First-principles data

Q: What does HSE06 give for Rb2CdSn2S4 (Iba2)?
A: The calculated minimum direct band gap is 1.78 eV and the calculated energy gap including spin-orbit interaction is 1.77 eV.

Q: What does HSE06 give for TlSr2AlO5 (Ima2, #46)?
A: The calculated electronic band gap is 0.95 eV.

Task: estimate the r2SCAN result for Ta9TlGaTe4 (P4/mmm, #123).
Answer: G-modulus 30 GPa and elastic modulus (E) 79 GPa

Q: What does r2SCAN give for Ag2HgSiSeS3 (Cm, #8)?
A: The ρ_calc is 5.56 g/cm^3, the energy relative to competing phases is 29 meV atom⁻¹ and the crystal binding energy relative to isolated atoms is 3.17 eV/atom.

Task: estimate the DD-r²SCANH with spin-orbit coupling result for CuScS2 (P3m1).
Answer: energy by which the lowest direct gap exceeds the band gap with the DD-r2SCANH functional 0.71 eV

Task: estimate the r²SCAN+rVV10 result for Ca4Cd2As2Te3 (P-3m1, #164).
Answer: ρ_calc 4.92 g/cm^3, energy relative to competing phases 3 meV atom⁻¹ and crystal binding energy relative to isolated atoms 3.67 eV/atom

Q: What does r2SCAN give for C_i in Pd8As (Cmmm, #65)?
A: The binding energy E_b of one inserted C atom is -0.34 eV, the relaxation volume Ω_rel of an interstitial carbon atom is 8.3 Å³ and the change in total magnetic moment of the cell on adding one C atom is 0.00 Bohr magnetons.

Q: What does r2SCAN give for BaRhPdGe2 (F222)?
A: The atomic volume is 22.0 Å³/atom.

Q: What does r²SCAN+rVV10 give for a (0001)-oriented surface of CsLi2Ba4As3 (P-3m1, #164)?
A: The surface formation energy is 0.18 J/m².

Q: What does r2SCAN give for nickel monophosphide (NiP) (Pbca, #61)?
A: The ρ_calc is 5.96 g/cm^3, the energy relative to competing phases is 17 meV atom⁻¹, the crystal binding energy relative to isolated atoms is 4.49 eV/atom and the Fermi-level density of states is 0.29 per eV per atom.

Q: What does GW (G₀W₀@r²SCAN) give for Sc2S3 (Fddd)?
A: The calculated electronic band gap is 2.50 eV.
In experiments on it, the band gap is 2.78 eV.

Q: What does r2SCAN give for yttrium molybdate (Y2Mo3O12) (C2/c, #15)?
A: The atomic volume is 13.4 Å³/atom.
Measurements on Y2Mo3O12 (P-421m) find a volume of 16.54 Å³/atom (293 K, diffraction).

Q: What does r²SCAN+rVV10 give for KLiAgSbSe4 (I-4)?
A: The G-modulus is 12 GPa and the elastic modulus (E) is 31 GPa.

Task: estimate the r2SCAN result for WPt (R-3m).
Answer: atomic volume 15.4 Å³/atom

Task: estimate the r²SCAN+rVV10 result for P15S2 (P21/c, #14).
Answer: net magnetization 0.00 μB/atom

Task: estimate the r²SCAN+U result for Cu2Ti3O7 (P-1, #2).
Answer: ρ_calc 4.30 g/cm^3 and energy relative to competing phases 46 meV atom⁻¹